* AgCu2La8 (No. 12), (110) surface, 14.8 Å thin film: r2SCAN+SOC calculated bandgap energy 0.00 eV
* ordered ZrSn0.25Si0.25Ge0.5 (No. 8): r2SCAN calculated bandgap energy 0.00 eV
* Al4IrNi2Pt (No. 107): HSE06 calculated bandgap energy 0.00 eV
* ordered Ba0.5Sr0.5 (No. 164): PBEsol calculated bandgap energy 0.00 eV
* BaMg2FeH8 (P-3m1), (10-10) surface, 7.8 Å film: rMGGAC calculated bandgap energy 2.29 eV
* Ag3Pt (No. 221), (311) surface, 6.0 Å thin film: HSE06 calculated bandgap energy 0.00 eV
* AsHgSb (No. 156), (11-20) surface, 21.8 Å thin film: HSE06 calculated bandgap energy 0.00 eV
* HgPbS2 (No. 156): HSE06 calculated bandgap energy 1.39 eV
* Cr6Ta7 (No. 166), (10-11) surface, 8.4 Å thin film: HSEsol calculated bandgap energy 0.00 eV
* Cs2AgAuCl6 (I4/mmm), (100) surface, 10.8 Å film: HSE06 calculated bandgap energy 2.23 eV
* IrSb2 (No. 14): HSE06 calculated bandgap energy 0.76 eV; vs experimental value: band gap = 0.98 eV (polycrystal, from high-temperature transport measurements)
* GeMoSi (No. 129), (101) surface, 12.4 Å thin film: r2SCAN calculated bandgap energy 0.00 eV
* NTiZr (No. 12), (010) surface, 7.9 Å thin film: r2SCAN calculated bandgap energy 0.00 eV
* RhTi2 (No. 63), (001) surface, 10.9 Å thin film: HSE06 calculated bandgap energy 0.00 eV; vs experimental value: bulk RhTi2 (phase not stated): band gap = 0 eV (a metal, no gap)
* AuIn4Ni2, film with its surfaces parallel to the (10-11) planes, ~7 Å thick, indexed on the ordered crystal's axes, outermost In replaced by Bi: SOGGA calculated bandgap energy 0.00 eV
* ordered AgAl0.5Ga0.5Se2 (No. 7): r2SCANh calculated bandgap energy 2.00 eV
* Al2C2CrV3 (No. 156), (11-20) surface, 5.7 Å thin film: PBEsol+DMFT calculated bandgap energy 0.00 eV
* Mg2Zn3S4Te (R3m), (11-20) surface, 7.9 Å film: HSE12+SOC calculated bandgap energy 3.22 eV
* CaGaI3 (No. 12), (110) surface, 12.9 Å thin film: HSE06 calculated bandgap energy 3.91 eV
* AuIn4PdSr2 (No. 38): HSEsol calculated bandgap energy 0.00 eV
* TlNO2 (thallous nitrite) (No. 152), (10-10) surface, 11.1 Å thin film: HSE06 calculated bandgap energy 3.26 eV
* Hf2N4VZr (No. 160): r2SCAN calculated bandgap energy 0.00 eV
* V3C (Pnma), (010) surface, 16.4 Å film: HSE06 calculated bandgap energy 0.00 eV
* AsCuMg (No. 156): HSE12s calculated bandgap energy 0.00 eV
* AlAsGeSr2 (No. 11): PBEsol (remark: doubtful: the gap is so narrow that the bands may be crossed or inverted) calculated bandgap energy 0.07 eV
* Ag4Mg2Sr, film with its surfaces parallel to the (100) planes, with a thickness of about 11 Å, orientation given in the ordered crystal's own axes: LDA calculated bandgap energy 0.00 eV
* Cl4Cs2O2Ru (No. 139), (100) surface, 10.9 Å thin film: HSE06 calculated bandgap energy 2.84 eV
* HfSbTe (Immm): HSE06 calculated bandgap energy 0.00 eV
* ordered Cs0.5K0.5NaTe0.75Se0.25 (No. 6): evGW0@r2SCAN calculated bandgap energy 3.46 eV
* Au2Ba4CuZn (No. 8): HSE06 calculated bandgap energy 0.00 eV
* YNi4Sb2 (P42/mnm), (001) surface, 10.0 Å film: HSE06 calculated bandgap energy 0.00 eV
* AgFeY3, film with its surfaces parallel to the (010) planes, ~8 Å thick, indexed on the ordered crystal's axes, outermost Ag replaced by Zn: HSE06 calculated bandgap energy 0.00 eV